DFT results

hexagonal RuW3CN3 (P-6m2, #187)
functional: DFT (r2SCAN)
E_f: -0.02 eV atom⁻¹

tetragonal BaYF5 (P4/mmm, #123)
functional: evGW0@r²SCAN
calculated band gap Eg: 10.55 eV

hexagonal Ti6InSn (P-6m2, #187)
functional: DFT (LDA)
lowest zone-center optical phonon frequency (negative if imaginary): 82.42 1/cm

orthorhombic SrAl2S2Se2 (Cccm, #66)
functional: SG4
cell volume per atom: 24.4 Å³/atom

2H-YCuO2 (P63/mmc, #194), +1% equibiaxial strain in (0001)
functional: BLYP
calculated band gap Eg: 2.69 eV
lab value: unstrained YCuO2 (phase not stated): optical gap 3.5 eV

cubic TiAg3Te4 (P-43m, #215)
functional: MACE-MPA-0 (machine-learned potential)
incompressibility: 10 GPa

trigonal CaYAu2Ge2 (P-3m1, #164)
functional: HSEsol
near-Fermi-level density of states (DOS, window half-width ≈ 0.2 eV): 0.425 states/eV per atom
shear modulus (VRH average): 44.49 GPa
E_VRH: 112.2 GPa
stiffness matrix element C11: 184.8 GPa
stiffness matrix element C12: 68.44 GPa
stiffness matrix element C13: 50.16 GPa

cubic Co2Si (Fm-3m, #225), -2% equibiaxial strain in (001)
functional: r²SCAN+SOC
calculated band gap Eg: 0.00 eV
lab value: unstrained Co2Si (Pnma): band gap 0 eV (metallic, no gap)

monoclinic HgPb2Cl4 (C2/m, #12)
functional: vdW-DF3-opt2
direction-averaged hole mass mh (harmonic mean): 0.500 m0

trigonal ordered Mg0.25Hg0.25Zn0.5Te (P3m1, #156)
functional: DFT (r2SCAN)
lowest zone-center optical phonon frequency (negative if imaginary): 23.44 1/cm

TiNiCuAl (F-43m), +0.5% biaxial strain in the (001) plane
functional: HSE12s
near-Fermi-level density of states (DOS, window half-width ≈ 0.2 eV): 0.346 states/eV per atom
average Fermi velocity: 4.498 10⁵ m/s
E_strain: 0.304 meV per atom
avg. in-plane stress (+ = tension): 0.810 GPa

rhombohedral BiCrF6 (R-3, #148)
functional: DFT (PBEsol)
lowest zone-center optical phonon frequency (negative if imaginary): 102.6 1/cm

brownmillerite Sr2In2O5 (Ima2), -0.8% uniaxial strain along [100]
functional: DFT (PBEsol)
remark: without LO-TO splitting
highest-frequency Γ mode without LO–TO splitting: 659 1/cm

r-BN, [11-20] axis strained uniaxially by +1%
functional: rev-vdW-DF2
E_strain: 2.217 meV per atom
σ (uniaxial, tension positive): 8.230 GPa

tetragonal Pt5InGa (P4/mmm, #123)
functional: PET-MAD-S 1.6 (machine-learned potential)
remark: without LO-TO splitting
highest-frequency Γ mode without LO–TO splitting: 237 1/cm

hexagonal InGaYP3 (P63mc, #186)
functional: PET-MAD-S 1.6 (machine-learned potential)
remark: without LO-TO splitting
highest-frequency Γ mode without LO–TO splitting: 365 1/cm

PdPtGe (P4/nmm), on the lattice of PdNiGe
functional: DFT (r2SCAN)
(ρλ)_c: 45.95 10⁻¹⁶ Ω m²

tetragonal Ta4Au (I4/m, #87), +2% (110) biaxial strain, out-of-plane dimension fixed
functional: hybrid DFT (HSE06)
calculated band gap Eg: 0.00 eV

BaAg2Te2 (P-3m1)
functional: mBEEF
calculated band gap Eg: 1.37 eV

AlInPSb (Cm)
functional: r²SCAN+SOC
E_f: -0.37 eV atom⁻¹

Mo3V (Cmcm)
functional: AM05
calculated band gap Eg: 0.00 eV

tetragonal ordered Mg1.5Cd1.5Zn2Sn (I4/mmm, #139)
functional: PET-OMAD-S (machine-learned potential)
ΘD (elastic): 181.2 K

tetragonal Ta2NbSi2 (P4/mbm, #127)
functional: PET-OMAD-S (machine-learned potential)
cell volume per atom: 15.5 Å³/atom

rock-salt GaTe, +0.75% equibiaxial strain in (001)
functional: DFT (LDA)
cell volume per atom: 24.6 Å³/atom
lab value: unstrained GaTe (C2/m): volume 29.94 Å³/atom (diffraction)

monoclinic Mg4Pt3AuGa2 (C2, #5), +1% equibiaxial strain in (001)
functional: hybrid DFT (HSE06)
cell volume per atom: 18.0 Å³/atom

hexagonal AuAg4In3 (P-6m2, #187)
functional: hybrid DFT (HSE06)
remark: doubtful
near-Fermi-level density of states (DOS, window half-width ≈ 0.2 eV): 0.350 states/eV per atom

monoclinic ordered In0.75Ga0.25Te0.5Se0.25S0.25 (Cm, #8)
functional: rVV10
lowest zone-center optical phonon frequency (negative if imaginary): 35.95 1/cm

orthorhombic Al2In2N2PAs (Pmm2, #25), +1% equibiaxial strain in (100)
functional: DFT (r2SCAN)
cell volume per atom: 18.0 Å³/atom

full-Heusler Ba2AuSb, +1.5% equibiaxial strain in (001)
functional: DFT (PBEsol)
E_strain: 3.267 meV per atom
avg. in-plane stress (+ = tension): 1.110 GPa

GdTaO4 (P2/c), +1% biaxial strain in the (001) plane
functional: hybrid DFT (HSE06)
largest local spin magnetic moment μ_spin: 6.939 Bohr magnetons
E_strain: 1.958 meV per atom
avg. in-plane stress (+ = tension): 2.465 GPa

YTlSnI6 (P312)
functional: hybrid DFT (HSE06)
conduction-band effective mass: 0.84 m0

trigonal Zr3S2Se4 (P-3m1, #164), +2% (0001) biaxial strain, out-of-plane dimension fixed
functional: rVV10
lowest zone-center optical phonon frequency (negative if imaginary): 18.78 1/cm